DFT results

PtSn2Ta2S10 (P-3m1) by LDA (remark: doubtful: it includes the strain energy of another functional's geometry) → formation energy -0.75 eV per atom
Cd3Se2Te (P31m, #157) by revM06 → computed band gap 2.72 eV
Ti3TaCd2C2 (titanium tantalum cadmium carbide) (P3m1, #156) by PBEsol → density of states within about 0.2 eV of the Fermi level 0.622 states/eV per atom, shear modulus (Hill average) 74.91 GPa, Young's modulus (Hill average) 190.1 GPa, elastic constant C11 270.9 GPa, elastic constant C12 65.28 GPa, elastic constant C13 84.35 GPa
CaLa2IrO6 (R-3) by GAM → formation energy -2.18 eV per atom
MnCoGe (manganese cobalt germanide) (I4mm, #107) by r²SCAN (remark: doubtful: it relaxed to a cell whose proportions differ from the given one's by over 8%) → net magnetic moment 1.80 μB per atom [lab value: MnCoGe (Pnma): saturation moment per atom 1.387 μB (polycrystal, 5 K, SQUID magnetometry)]
Be3CdHg3S7 (beryllium cadmium mercury sulfide) (R3m, #160) by HSE06 (remark: doubtful: it includes the strain energy of another functional's geometry) → formation energy -0.54 eV per atom
InGa6As7 (R3m) by HSE06 → computed smallest direct gap 0.888 eV
TiSi4C5 (R3m, #160), +2% uniaxial strain along [1-100] by r²SCAN → mean electron effective mass 0.50 electron masses